Calculated properties

Formula  Space group  System  experiment  Theory  Remark  Result
ordered Ga0.5Al0.5N  Pm  +1.2% biaxial strain in the (010) plane  -  HSE06@PBE  -  computed bandgap 4.06 eV
ordered Mo0.25W0.75S0.5Se1.5  -  two-dimensional (2D) nanosheet, +1% biaxial strain in its plane  -  HSE06@PBE  -  computed bandgap 2.02 eV
NaLi2CuO2  I4mm  -  -  PBEsol  -  computed bandgap 2.36 eV
Al2Sc3N5  Immm  -  -  PET-OMAD-S (machine-learned potential)  without LO-TO splitting  highest Γ-point phonon frequency 700 1/cm
CrVO4  P-421m  +1.2% biaxial strain in the (100) plane  unstrained CrVO4 (Cmcm): ordered moment 2.1 μB (powder, for Cr, 4.2 K, low-resolution neutron diffraction)  PBE  -  electronic density of states near the Fermi level (within about 0.4 eV) 0.380 states/eV per atom; spin polarization near the Fermi level 84.45 %; largest single-site spin moment (m_max) 2.336 μB; strain energy E_s 2.401 meV per atom; average in-plane stress (σ_xx + σ_yy)/2 (tensile > 0) 3.297 GPa
Ag5PS4Cl2  Amm2  -1.6% biaxial strain in the (010) plane  -  GLLB-SC  -  effective mass of electrons 0.25 m_0
MnFe7  P2/m  +3% biaxial strain in the (001) plane, other dimensions held  -  PBE  doubtful  strain energy E_s 25.71 meV per atom
Ge  Im-3m  at 0.5 GPa  Ge (Fd-3m) at ambient pressure: volume 22.63 Å³/atom (diffraction)  SCAN  -  atomic volume 18.2 Å³/atom
EuPt4C  Pnma  -  -  PBE+U  -  length of lattice vector a 6.181 Å; lattice parameter b 5.543 Å; unit cell dimension c 11.81 Å
ordered W0.5Mo0.5Se2  P-6m2  +3% biaxial strain in the (0001) plane  W0.5Mo0.5Se2 (monolayer, P63/mmc): optical gap 1.57 eV (monolayer, 300 K, photoluminescence)  GFN1-xTB (tight binding)  -  computed bandgap 0.63 eV
ScB3N4  Pmm2  at 1.5 GPa  -  rev-vdW-DF2  -  length of lattice vector a 2.634 Å; lattice parameter b 5.481 Å; unit cell dimension c 10.04 Å; crystal density 3.057 g/cm^3; mean nearest-neighbor separation 1.520 Å; ⟨d⟩ from the Sc site to its 3 NNs 2.010 Å
Sr2Sn2As3Cl3  Cm  -  -  PBE  -  length of lattice vector a 15.89 Å; lattice parameter b 4.517 Å; unit cell dimension c 8.936 Å; crystal density 4.219 g/cm^3; mean nearest-neighbor separation 2.799 Å; ∠(a, c) of the conventional cell 114.1 deg
AgCu4NiSn2  R3m  at 2 GPa  -  PBEsol  -  volumetric change -1.458 %
ordered Mg0.5Cd0.5SnSe2  Cmmm  +1.6% uniaxial strain along [001]  -  PBE+D3(BJ)  -  electronic density of states near the Fermi level (within about 0.2 eV) 0.143 states/eV per atom
MnP-type NiSi  Pnma  at 20 GPa  -  PBEsol  -  electronic density of states near the Fermi level (within about 0.2 eV) 0.214 states/eV per atom
ordered AlIn0.5Ga0.5O3  P-6m2  -  -  MACE-MPA-0 (machine-learned potential)  -  c11 245.7 GPa; c12 256.0 GPa; c13 81.00 GPa; c33 260.8 GPa; c44 79.22 GPa
NaMo3Se3  P6_3/m  -0.5% biaxial strain in the (11-20) plane  -  SevenNet-0 (machine-learned potential)  -  atomic volume 21.6 Å³/atom
YInAlN3  P3m1  -3% biaxial strain in the (0001) plane  -  PBEsol+SOC  -  computed E_g (direct) 1.466 eV
RuRhCo2  Cmmm  +1.6% biaxial strain in the (001) plane  -  PBE  -  electronic density of states near the Fermi level (within about 0.2 eV) 1.368 states/eV per atom; ⟨v_F⟩ 3.532 10⁵ m/s; spin polarization near the Fermi level -4.85 %; largest single-site spin moment (m_max) 1.000 μB
ordered HgSe0.8Te0.2  I-4m2  -  -  PBEsol0  -  computed bandgap 0.42 eV
Ru3Ir5  Amm2  -1.2% biaxial strain in the (001) plane  -  r2SCAN  doubtful: the k-mesh, or the interpolation on it, may be too coarse  electronic density of states near the Fermi level (within about 0.2 eV) 0.916 states/eV per atom
ordered Co2Ge0.5Si0.5  P-6m2  at 2.5 GPa  -  LDA  -  computed bandgap 0.00 eV
Cd3SeTe2  Cm  Cm order with 39% unlike pairs  -  revTPSS  doubtful: it includes the strain energy of another functional's geometry  formation energy -0.41 eV/atom
ordered Sn0.2Si0.8C  P3m1  +1% biaxial strain in the (11-20) plane  -  PBE  -  atomic volume 11.8 Å³/atom